According to PBEsol, In5Al (space group C2/m) has a density of 6.886 g/cm³, a mean distance to the nearest neighbour of 3.193 Å, a lattice constant a of 5.530 Å, a lattice constant b of 9.757 Å, a lattice constant c of 5.648 Å and a β of the conventional cell of 108.0 °.

According to PBEsol, BaLa2SnO6 (space group R3) (under uniaxial strain of +3% in the [0001] direction, other dimensions fixed) (remark: without LO-TO splitting) has a top optical phonon of 543 cm⁻¹.

At the SOGGA11 level, CaRuZn2 (space group P4/mmm) shows an energy of formation of 0.01 eV per atom.

At the PBEsol level, CdAl2S4 (space group P-42m) shows a computed smallest direct gap of 2.515 eV. As measured, CdAl2S4 (I-4) has a band gap of 3.94 eV (single crystal, 85 K, transmittance and reflectance).

At the PBEsol level, ScNaSe2 (space group R3m) shows a computed band gap of 1.30 eV.

According to PBEsol, stannite Cu2ZnSiS4 has a hole mass (harmonic mean over directions) of 0.486 m_e, a shear modulus (Hill average) of 37.47 GPa, a Young's modulus (Hill average) of 98.97 GPa, an elastic constant C11 of 124.0 GPa and an elastic constant C12 of 76.84 GPa.

At the optB88-vdW level, Ti2Cu3Ag (space group P-6m2) shows a density of states within about 0.4 eV of the Fermi level of 0.762 states/eV per atom and an energy of mixing from TiCu2 and TiAg2 in the P6/mmm structure of 31.59 meV/atom.

At the r²SCAN+SOC level, ordered Sr0.5Ca1.5Zn (space group P4mm) shows an energy of formation of -0.15 eV per atom.

At the LDA level, TiMoSSe3 (space group P3m1) ((0001)-plane biaxial strain: +1.6%, cell clamped out of plane) shows a density of states within about 0.2 eV of the Fermi level of 0.365 states/eV per atom, an energy relative to the unstrained cell of 6.759 meV/atom and a mean in-plane stress, positive in tension of 3.317 GPa.

According to optB88-vdW, Sr4Te3 (space group R-3m) has a volume of 40.6 Å³ per atom.

According to r2SCAN, MgTiRhTl (space group F-43m) has a shear modulus (Hill average) of 20.58 GPa, a Young's modulus (Hill average) of 58.57 GPa, an elastic constant C11 of 133.2 GPa, an elastic constant C12 of 123.3 GPa and an elastic constant C44 of 47.50 GPa.

At the PBEsol level, AlTaO4 (space group C2/m) shows a volume of 11.8 Å³ per atom. As measured, it has a volume of 11.73 Å³/atom (diffraction).

At the PET-OMAD-S (machine-learned potential) level, Mg2Sn2PAs3 (space group C2) shows a volume of 26.8 Å³ per atom.

At the PET-MAD-S 1.6 (machine-learned potential) level, CdSn (space group Pm-3m) shows a volume of 24.6 Å³ per atom.

According to MEAM (force field), YPd (space group Cmcm) (remark: without LO-TO splitting) has a top optical phonon of 202 cm⁻¹.

At the PET-OMat-S (machine-learned potential) level, LaPtNiGa (space group R3m) shows a shear modulus (Hill average) of 29.70 GPa, a Young's modulus (Hill average) of 79.86 GPa, an elastic constant C11 of 154.3 GPa, an elastic constant C12 of 70.32 GPa, an elastic constant C13 of 59.95 GPa and an elastic constant C33 of 102.1 GPa.

At the r2SCAN level, kotulskite (PdTe) ((10-10)-plane biaxial strain: +2.4%, cell clamped out of plane) shows a density of states within about 0.2 eV of the Fermi level of 0.535 states/eV per atom, a mean Fermi velocity of 5.557 10⁵ m/s, a Drude plasma energy (mean over directions) of 5.525 eV, a resistivity times mean free path, ρλ (mean over directions) of 11.48 10⁻¹⁶ Ω m², an energy relative to the unstrained cell of 15.76 meV/atom and a mean in-plane stress, positive in tension of 4.548 GPa.

At the PBEsol level, Ga4Al2SbAs5 (space group C2) (remark: doubtful: the cell and its end members may not have kept one structure) shows an energy of mixing from Ga2AlSb3 and Ga2AlAs3 in the F222 structure of 13.34 meV/atom.

At the r2SCAN level, TiIr2Cu (space group I4/mmm) shows a volume of 13.8 Å³ per atom.

According to r2SCAN, CaBiTe3 (space group C2/m) has a computed smallest direct gap of 0.942 eV.

At the HSE06 level, Mo3Al2GaSb3 (space group Fmm2) shows an energy of formation of -0.18 eV per atom.

According to r2SCAN, Sn5C (space group P3m1) has a volume of 28.7 Å³ per atom.

At the HISS level, ZrMoSi2 (space group P2_1/m) shows a volume of 15.5 Å³ per atom.

According to PET-OMat-S (machine-learned potential), Pt5In (space group P-62m) (+1.6% biaxial strain parallel to (0001)) has an energy relative to the unstrained cell of 7.154 meV/atom and a mean in-plane stress, positive in tension of 3.988 GPa.

According to PET-OMat-S (machine-learned potential), ordered Ga0.5Al0.5N (space group R3m) (+1% biaxial strain parallel to (0001)) has a volume of 11.4 Å³ per atom.

According to LDA, Cu3Si (space group P6_3/mmc) has an energy of formation of -0.10 eV per atom. Experiment gives Cu3Si (phase not stated) a formation enthalpy of -13.6 kJ/mol.

According to LDA, Cs2RbAsF6 (space group Fm-3m) has a volume of 19.4 Å³ per atom.

At the SevenNet-0 (machine-learned potential) level, RbK2ReO4 (space group I-4) (+1.6% biaxial strain parallel to (001)) shows a volume of 20.9 Å³ per atom.

According to MN12-SX, Sr4Sb2O (space group I4mm) (+2% uniaxial strain along [001]) has a computed smallest direct gap of 1.757 eV.

According to r²SCAN+D3(BJ), CsAgOsO4 (space group I-4) (remark: doubtful) has a static permittivity of 6.4.

According to HSE06, In2C3N6 (space group C2/m) ([100] axis strained uniaxially by +1.5%) (remark: without LO-TO splitting) has a top optical phonon of 2164 cm⁻¹.

At the rev-vdW-DF2 level, LiCu3 (space group Pm-3m) (+3.6% shear strain between [110] and [001]) (remark: doubtful) shows a density of states within about 0.2 eV of the Fermi level of 0.349 states/eV per atom and a mean Fermi velocity of 7.254 10⁵ m/s.